Crystal	Space group	System	Functional	Remark	Highest-frequency Γ mode without LO–TO splitting [cm⁻¹]	experiment
B3 magnesium oxide	-	-	r2SCAN	without LO-TO splitting	516	MgO (rocksalt, Fm-3m): highest zone-centre phonon 396 cm⁻¹ (single crystal, 300 K, infrared spectroscopic ellipsometry)
Ca1 Cd1 Cl4	-	ultrathin sheet	MACE-MPA-0 (machine-learned potential)	without LO-TO splitting	255	-
trigonal Ge6 Si5 Sn1	P3m1, #156	-	PET-OMat-S (machine-learned potential)	without LO-TO splitting	392	-
Co2Cu	I4/mcm	-	PET-OMat-S (machine-learned potential)	without LO-TO splitting	398	-
CdZnO2	P3m1	-1% uniaxial strain along [0001]	SevenNet-l3i5 (machine-learned potential)	without LO-TO splitting	525	-
rhombohedral Cd1 N2 Si1	R3m, #160	-	PBE	without LO-TO splitting	1041	-
B2 TiZn	Pm-3m	-	LDA	without LO-TO splitting	239	-
rhombohedral Cd2 Mg2 Te7 Zn3	R3m, #160	-	SevenNet-0+D3(BJ) (machine-learned potential)	without LO-TO splitting	276	-
trigonal S1 Te1 Ti1	P3m1, #156	-	rVV10	without LO-TO splitting	330	-
Ge2SnTiO6	P4mm	-	PBEsol	without LO-TO splitting	868	-
potarite (PdHg)	-	(001) biaxial strain, ε = +3%	PBE	without LO-TO splitting	143	-
Co2FeMg	Fm-3m	-	SevenNet-0 (machine-learned potential)	without LO-TO splitting	352	-
La2MoFeSn2	P-4m2	-	SevenNet-0 (machine-learned potential)	without LO-TO splitting	182	-
tetragonal B2 N1 P1	P-4m2, #115	-	GFN1-xTB (tight binding)	without LO-TO splitting	909	-
hexagonal copper gallium sulfide (CuGaS2)	P6_3/mmc, #194	-	SevenNet-l3i5 (machine-learned potential)	without LO-TO splitting	431	CuGaS2 (chalcopyrite, I-42d): highest zone-centre phonon 372 cm⁻¹ (Raman spectroscopy)
hexagonal lanthanum disilicide (LaSi2)	P6/mmm, #191	-	PET-OMat-S (machine-learned potential)	without LO-TO splitting	380	-